- orthorhombic TaNbAsP [#44], (001) plane strained biaxially by -3%, remaining dimensions unchanged: GGA-PBE average nearest-neighbor distance 2.509 angstrom, minimum first-shell distance around As 2.551 angstrom, maximum distance from As to its first-shell neighbors 2.580 angstrom
- orthorhombic NbW6 [#69]: GFN1-xTB (tight binding) lowest zone-centre optic mode frequency (negative when imaginary) 44.20 1/cm
- NiAs-type PtSn, uniaxial [11-20] strain of +1%: GGA-PBE V/N 20.9 A^3/atom [measured: unstrained PtSn (P63/mmc): volume 19.78 Å³/atom (diffraction)]
- tetragonal Pb2TiRuO6 [#87]: GGA-PBE theoretical density 8.737 g/cm³, average nearest-neighbor distance 2.125 angstrom, unit cell dimension a 5.606 angstrom, lattice parameter c 7.974 angstrom, average distance from the Pb site to its 12 nearest neighbors 2.811 angstrom
- hexagonal tantalum diboride: GGA-PBE V/N 9.1 A^3/atom [measured: volume 8.90 Å³/atom (diffraction)]
- monoclinic Pt3Pd2Ni3Si4 [#6], uniaxial [001] strain of +1%: MACE-MPA-0 (machine-learned potential) elastic strain energy 0.620 meV atom⁻¹, σ_uniaxial (tensile > 0) 1.474 GPa
- orthorhombic LiMgN (lithium magnesium nitride) [#62]: GGA-PBEsol V/N 10.3 A^3/atom
- cubic TiCo4Al [#216]: MACE-MPA-0 (machine-learned potential) bulk modulus 193 GPa
- MgCeRu2O6 [R32], at 2 GPa: MACE-MPA-0 (machine-learned potential) V/N 11.3 A^3/atom
- trigonal VPtS2Se2 [#164], ε_biax = -1.6% in the (0001) plane: PBE+D3(BJ) net spin moment 0.18 μB/atom
- trigonal Ta2CoCuSn2 [#156]: PET-OMat-S (machine-learned potential) (remark: without LO-TO splitting) top zone-centre optical mode 223 1/cm
- monoclinic IrPt2NiSi4 [#6], (100) plane strained biaxially by +1.5%, remaining dimensions unchanged: GGA-PBE average nearest-neighbor distance 2.414 angstrom, minimum first-shell distance around Si 2.382 angstrom, maximum distance from Si to its first-shell neighbors 2.831 angstrom
- hexagonal NbSn3S8 [#187]: PET-MAD-S 1.6 (machine-learned potential) (remark: doubtful: it includes the strain energy of another functional's geometry) formation enthalpy -0.43 eV atom⁻¹
- WReS4 [P-6m2]: r2SCAN+rVV10 electronic density of states near the Fermi level (within about 0.2 eV) 0.614 states/eV per atom
- triclinic Ga8SnGeO16 [#2], ε_biax = -1% in the (010) plane: r²SCAN V/N 11.2 A^3/atom
- monoclinic Hf2Nb5N7 [#12]: PET-OMAD-S (machine-learned potential) lowest zone-centre optic mode frequency (negative when imaginary) -206.8 1/cm